Calculated properties

HISS predicts that Ti substituting for P in Mg3Pb3P2TeO14 in P321 (1 in 4) has a calculated widest gap near the Fermi level of 3.378 eV, a calculated gap between filled and empty levels of 1.653 eV, a net spin moment of the cell of 1 μB and a largest spin moment on one atom of 0.234 μB. In experiments on undoped Mg3Pb3P2TeO14 (trigonal, P321), the band gap is 4.96 eV.
PBEsol gives the (11-20) surface of Sc2InSe in R-3m (3.6 Å film) a density of states within about 0.2 eV of the Fermi level of 1.244 states/eV per atom.
HSE06 gives the lanthanum platinum gold silicide LaPtAuSi2 in P4/nmm, tetragonal a density of states within about 0.2 eV of the Fermi level of 0.251 states/eV per atom.
MACE-MPA-0 (machine-learned potential) gives SeO2 in P41212 a volume of 16.4 Å³/atom. Experimentally, SeO2 (P42/mbc) has a volume of 14.65 Å³/atom (173 K, diffraction).
HSE06 gives a (100) film of InGaN2 (about 8 Å thick ({11-20} on the underlying hexagonal axes), with Sc for the outermost In) a calculated smallest direct gap of 2.381 eV.
PBEsol gives a neutral Pd-site vacancy in barium palladium bismuth antimonide BaPdBiSb in P2_1/m, monoclinic (periodic cell with 32 atoms) a mean outward shift of the defect site's first shell of neighbours of -0.083 Å and a largest shift of a host atom of 0.110 Å.
PBEsol predicts that F substituting for O in zirconium lead oxide Zr5Pb3O in P6_3/mcm, hexagonal (site fraction 1/4) has a lattice constant a of 8.493 Å, a lattice constant c of 5.798 Å, a mean distance from the doped site to its 6 nearest neighbours of 2.566 Å and a change in volume per atom of 0.665 %.
r2SCAN predicts that intermetallic NiIn2(010) in Fddd, orthorhombic (film thickness 9.4 Å) has a surface energy of 0.80 J/m2.